Simulation summary

| compound | space group | method | remark | result | measured |
|---|---|---|---|---|---|
| trigonal FeIO6Sr | P312, no. 149 | r2SCAN meta-GGA | - | largest site-resolved magnetic moment 3.93 μ_B; magnetization 0.00 T; magnetic energy difference ΔE = E_other − EFM (lowest-energy other order) -8 meV per magnetic atom | - |
| monoclinic CrK2Te2 | C2/m, no. 12 | r2SCAN meta-GGA | - | largest site-resolved magnetic moment 3.68 μ_B; magnetization 0.26 T; modulus of the electron spin polarization P(EF) 100 % | - |
| orthorhombic NiRb2S4V | Fddd, no. 70 | r2SCAN+rVV10 | - | largest site-resolved magnetic moment 0.79 μ_B; magnetization 0.00 T; magnetic energy difference ΔE = E_other − EFM (lowest-energy other order) -2 meV per magnetic atom | - |
| Zn2BeMnTe4 | I-42m | r2SCAN+rVV10 | - | largest site-resolved magnetic moment 4.36 μ_B; magnetization 0.00 T; magnetic energy difference ΔE = E_other − EFM (lowest-energy other order) -5 meV per magnetic atom | - |
| rhombohedral potassium monoferrite (KFeO2) | R-3m, no. 166 | r2SCAN meta-GGA | - | largest site-resolved magnetic moment 3.92 μ_B; magnetization 0.00 T; magnetic energy difference ΔE = E_other − EFM (lowest-energy other order) -24 meV per magnetic atom | KFeO2 (Pbca): ordered moment 3.91 μB (for Fe, neutron powder diffraction) |
| LuCrO3 | R3c | r2SCAN+U | - | largest site-resolved magnetic moment 2.39 μ_B; magnetization 0.00 T; magnetic energy difference ΔE = E_other − EFM (lowest-energy other order) -14 meV per magnetic atom | LuCrO3 (orthorhombic perovskite, Pnma): ordered moment 2.5 μB (for Cr, neutron diffraction) |
| K2Ti4F13 | Fmmm | r2SCAN+U | the magnetic order is undecided | largest site-resolved magnetic moment 1.06 μ_B; magnetization 0.00 T; modulus of the electron spin polarization P(EF) 0.0 %; magnetic energy difference ΔE = E_other − EFM (lowest-energy other order) -3 meV per magnetic atom | - |
| monoclinic technetium(IV) chloride (TcCl4) | P2/c, no. 13 | r2SCAN+rVV10 | - | largest site-resolved magnetic moment 1.79 μ_B; magnetization 0.00 T; magnetic energy difference ΔE = E_other − EFM (lowest-energy other order) -43 meV per magnetic atom | - |